* UIr2Si2 (I4/mmm): r2SCAN largest atomic moment 2.30 μB, magnetisation 0.00 T, size of the spin polarisation at Fermi level 0.0 %, lead of parallel spins over the best other order -129 meV per magnetic atom [experiment: UIr2Si2 (P4/nmm): ordered moment = 0.1 μB (for U, neutron diffraction)]
* spinel LiTi2O4 (Fd-3m): PBEsol volume 10.4 Å³ per atom [experiment: volume = 10.55 Å³/atom (diffraction)]
* Sr2MnNF5 (C2/m): r2SCAN+U volume 12.8 Å³ per atom
* Gd2ThO2S3 (I4mm): r2SCAN density 6.95 g/cm³, energy above competing phases 13 meV/atom, cohesive energy 6.62 eV/atom
* P2O2F4 (P2_1/m): PBE+D3 density 2.13 g/cm³
* Ta3NbO8 (C2): r2SCAN shear modulus 115 GPa, Young's modulus 296 GPa
* CdTi2Cl6 (C2): r2SCAN+U+rVV10 formation energy -1.65 eV per atom
* MnFeO(AsO4) (C2/c): r2SCAN density 4.52 g/cm³, energy above competing phases 64 meV/atom, cohesive energy 4.73 eV/atom, states at Fermi level 0.03 per eV per atom
* V4NF5 (C2): r2SCAN+U net magnetic moment 0.00 μB per atom
* CsTaS3 (Pna2_1): r2SCAN+rVV10 volume 27.8 Å³ per atom
* V4Ru3Ge (Im-3m): r2SCAN net magnetic moment 0.69 μB per atom
* NiF3 (P2_1/c): r2SCAN+U net magnetic moment 0.25 μB per atom
* KCoAs (P4/nmm): r2SCAN+rVV10 net magnetic moment 0.00 μB per atom
* LiTa3B6 (P-1): PBE density 10.34 g/cm³, cohesive energy 6.95 eV/atom, states at Fermi level 0.20 per eV per atom
* TlRuO4 (C2/c): r2SCAN density 8.18 g/cm³, energy above competing phases 126 meV/atom, cohesive energy 4.12 eV/atom, states at Fermi level 0.43 per eV per atom
* cubic perovskite RbHgF3 (Pm-3m): PBE density 5.78 g/cm³, energy above competing phases -21 meV/atom, cohesive energy 2.84 eV/atom
* YFe2P2 (I4/mmm): r2SCAN formation energy -0.89 eV per atom
* MnFe2GeO6 (R3): r2SCAN+U largest atomic moment 4.01 μB, lead of parallel spins over the best other order -130 meV per magnetic atom
* TlOBr (Pmmn): vdW-DF3-opt2 volume 23.2 Å³ per atom
* Gd3Ag2AuAl3 (P-62m): r2SCAN net magnetic moment 2.55 μB per atom
* B-Ta2O5 (C2/c): r2SCAN+U volume 12.0 Å³ per atom [experiment: Ta2O5 (Pmmm): volume = 12.73 Å³/atom (diffraction)]
* UPtAs (Cc): r2SCAN (remark: the magnetic order is undecided) largest atomic moment 2.48 μB, magnetisation 0.51 T, size of the spin polarisation at Fermi level 64 %, lead of parallel spins over the best other order 0.0 meV per magnetic atom
* GdZnPO (R-3m): r2SCAN+rVV10 net magnetic moment 0.00 μB per atom
* LiLuGe2O6 (P-31c): DD-r2SCANH with spin-orbit coupling calculated band gap 7.49 eV